Simulation summary

crystal  symmetry  case  method  volume [Å³/atom]  expt.
V2OBr2  I4/mmm  -  r2SCAN+rVV10  19.6  -
RbV2OSe2  P4/mmm, #123  -  r2SCAN+rVV10  20.0  -
Rb2As3  Fmmm, #69  -  r2SCAN+rVV10  34.5  -
NaLaNiMoO6  R3, #146  -  r2SCAN+U  11.8  -
CuZr2NbS6  P312, #149  -  r2SCAN+rVV10  19.1  -
Ba4PbBiO8  Cmmm, #65  -  r2SCAN  18.1  -
Y3FeNi8  R-3m, #166  -  r2SCAN  14.4  -
Ca5SiSb2  P-3m1  -  r2SCAN+rVV10  33.7  -
SrAs3  C2/m  -  r2SCAN+rVV10  25.0  -
Ca2Zn2SiN4  C2/m, #12  -  r2SCAN  12.6  -
TaCl  P63, #173  no spin  r2SCAN+rVV10  26.6  -
WO3  I23, #197  -  r2SCAN+D4  13.1  WO3 (P21/c): volume 13.24 Å³/atom (diffraction)
KTaB2O6  Pmn21, #31  -  HSE06  13.7  -
CsTiTaO5  C2/m, #12  -  r2SCAN  15.7  -
CsIO2F2  Pca21, #29  -  HSEsol  20.3  -
MgBeZnAs2  P3m1, #156  -  r2SCAN  17.6  -